{"compound": "AlTiNbO6", "space_group": "P42nm", "method": "DFT-r2SCAN", "density [g/cc]": 4.72}
{"compound": "Bi2CuSnSe5", "space_group": "Cmc21", "system": "Sn-119 Moessbauer spectrometry", "method": "r2SCAN+rVV10", "δ(Sn) relative to CaSnO3 or SnO2 [mm/s]": 2.82, "QS(Sn) [mm/s]": -0.28, "electric field gradient (EFG) V_zz at tin nuclei [×10²¹ V/m²]": 3.31, "quadrupole asymmetry parameter for tin": 0.19}
{"compound": "Cu11Ga", "space_group": "Cmmm", "method": "DFT-r2SCAN", "formation energy from the elements [eV per atom]": -0.03}
{"compound": "La3WC3", "space_group": "Cmcm", "method": "DFT-r2SCAN", "imaginary dielectric function ε_2 (interband only) at 0.5 eV": 14, "imaginary dielectric function ε_2 (interband only) at 0.75 eV": 13, "imaginary dielectric function ε_2 (interband only) at 1 eV": 10, "imaginary dielectric function ε_2 (interband only) at 1.25 eV": 13, "imaginary dielectric function ε_2 (interband only) at 1.5 eV": 12, "imaginary dielectric function ε_2 (interband only) at 2 eV": 14}
{"compound": "ThUO4", "space_group": "R-3m", "method": "r2SCAN+U", "magnetic moment on the uranium atom [Bohr magnetons]": 1.73}
{"compound": "Tl3UCl6", "space_group": "P21/c", "method": "r2SCAN+U", "thallium 6s occupation number per atom": 1.9, "occupied Tl 6s band center relative to the valence band maximum [eV]": -5.31, "thallium 6p occupation number per atom": 0.7, "uranium 6d occupation number per atom": 1.6, "uranium 5f occupation number per atom": 3.2, "occupied U 5f band center relative to the valence band maximum [eV]": -0.08}
{"compound": "AlVSbO6", "space_group": "P42nm", "method": "r2SCAN+U", "magnitude of the V quadrupole coupling constant [MHz]": 11.3, "highest V NQR frequency [MHz]": 2.42, "electric field gradient (EFG) V_zz at antimony nuclei [×10²¹ V/m²]": 4.39, "quadrupole asymmetry parameter for antimony": 0.39, "magnitude of the Sb quadrupole coupling constant [MHz]": 57.7, "highest Sb NQR frequency [MHz]": 16.8}
{"compound": "Cu2RuO5", "space_group": "C2/m", "method": "r2SCAN+U", "electric field gradient (EFG) V_zz at ruthenium nuclei [×10²¹ V/m²]": -3.05, "quadrupole asymmetry parameter for ruthenium": 0.91, "magnitude of the Ru quadrupole coupling constant [MHz]": 33.9, "highest Ru NQR frequency [MHz]": 9.10}
{"compound": "LAMOX", "space_group": "P1", "method": "DFT-r2SCAN", "elastic constant C11 [GPa]": 179, "elastic constant C12 [GPa]": 61.6, "elastic constant C13 [GPa]": 63.3, "elastic constant C22 [GPa]": 130, "elastic constant C23 [GPa]": 48.8, "elastic constant C33 [GPa]": 124}
{"compound": "Y7Ni5In6Ge3", "space_group": "P-6", "method": "DFT-r2SCAN", "yttrium 4d occupation number per atom": 2.1, "occupied Y 4d band center relative to the Fermi level [eV]": -2.19, "nickel 3d occupation number per atom": 8.9, "occupied Ni 3d band center relative to the Fermi level [eV]": -1.78, "indium 5s occupation number per atom": 1.1, "occupied In 5s band center relative to the Fermi level [eV]": -5.84}
{"compound": "Y3Zn", "space_group": "Cmcm", "method": "DFT-r2SCAN", "free-carrier plasma frequency [eV]": 1.94, "RMS Fermi velocity [×10⁵ m/s]": 2.26, "product of electrical resistivity ρ and carrier mean free path λ [×10⁻¹⁶ Ω m²]": 34.0, "minimum unscreened plasma frequency [eV]": 1.18, "largest intraband plasma frequency [eV]": 2.78, "resistivity × MFP along the best axis [×10⁻¹⁶ Ω m²]": 17.9}
{"compound": "hP16-tungsten triboride", "method": "DFT-r2SCAN", "reflectance at a wavelength of 450 nm [%]": 43, "reflectance at a wavelength of 550 nm [%]": 44, "reflectance at a wavelength of 633 nm [%]": 50, "reflectance at a wavelength of 650 nm [%]": 51}
{"compound": "tetragonal Aurivillius-phase barium bismuth titanate", "method": "r2SCAN + SOC", "valence-band spin splitting Δ_v [meV]": 0.00, "spin-splitting coefficient α_VB [eV Å]": 0.00, "conduction-band spin splitting [meV]": 0.00, "k-linear conduction-band spin-splitting coefficient [eV Å]": 0.00}
{"compound": "Ag6(AsF6)F6", "space_group": "R-3", "method": "DFT-r2SCAN", "average Bader charge of Ag [e]": 0.88, "average Bader charge of As [e]": 3.24, "average Bader charge of F [e]": -0.71}
{"compound": "PuAlSiH", "space_group": "P-6m2", "method": "DFT-r2SCAN", "resistivity–mean free path product along the worst axis [×10⁻¹⁶ Ω m²]": 359}
{"compound": "BaAg2Au", "space_group": "R3m", "method": "DFT-r2SCAN", "λ at the reflectance dip [nm]": 420, "R at the reflectance dip [%]": 42}
{"compound": "La6Ni3Ag", "space_group": "P21/m", "method": "DFT-r2SCAN", "lanthanum 5d density of states at the Fermi energy per eV per lanthanum atom": 1.01, "lanthanum 4f density of states at the Fermi energy per eV per lanthanum atom": 0.095, "nickel 3d density of states at the Fermi energy per eV per nickel atom": 0.29, "silver 4d density of states at the Fermi energy per eV per silver atom": 0.047}
{"compound": "FrLiSnF6", "space_group": "P312", "method": "DFT-r2SCAN", "energy separation between the two highest valence bands [eV]": 0.13}
{"compound": "Ti5Ru4In", "space_group": "P4/mmm", "method": "DFT-r2SCAN", "imaginary dielectric function ε_2 (interband only) at 0.5 eV": 87, "imaginary dielectric function ε_2 (interband only) at 0.75 eV": 51, "imaginary dielectric function ε_2 (interband only) at 1 eV": 30, "imaginary dielectric function ε_2 (interband only) at 1.25 eV": 26, "imaginary dielectric function ε_2 (interband only) at 1.5 eV": 28, "imaginary dielectric function ε_2 (interband only) at 2 eV": 35}
{"compound": "Mg2Nb2MoO8", "space_group": "C2/c", "method": "r2SCAN+U", "electric field gradient (EFG) V_zz at magnesium nuclei [×10²¹ V/m²]": 1.77, "quadrupole asymmetry parameter for magnesium": 0.73, "magnitude of the Mg quadrupole coupling constant [MHz]": 8.50, "highest Mg NQR frequency [MHz]": 2.35, "electric field gradient (EFG) V_zz at niobium nuclei [×10²¹ V/m²]": -5.41, "quadrupole asymmetry parameter for niobium": 0.43}
{"compound": "InRh4Te8", "space_group": "F-43m", "method": "r2SCAN+rVV10", "λ at the reflectance dip [nm]": 690, "R at the reflectance dip [%]": 40}
{"compound": "Sc6PtSb2", "space_group": "P-62m", "method": "DFT-r2SCAN", "scandium 3d density of states at the Fermi energy per eV per scandium atom": 0.85, "platinum 5d density of states at the Fermi energy per eV per platinum atom": 0.14, "antimony 5s density of states at the Fermi energy per eV per antimony atom": 0.008, "antimony 5p density of states at the Fermi energy per eV per antimony atom": 0.058}
{"compound": "vacancy-ordered double perovskite rubidium hexaiodopalladate", "method": "r2SCAN+rVV10", "atomic volume [Å^3/atom]": 38.3, "measured": "volume 38.87 Å³/atom (diffraction)"}
{"compound": "HfPd14Al", "space_group": "P4/mmm", "method": "DFT-r2SCAN", "L*": 81, "a* value": 2, "CIE b*": 2, "C*": 2}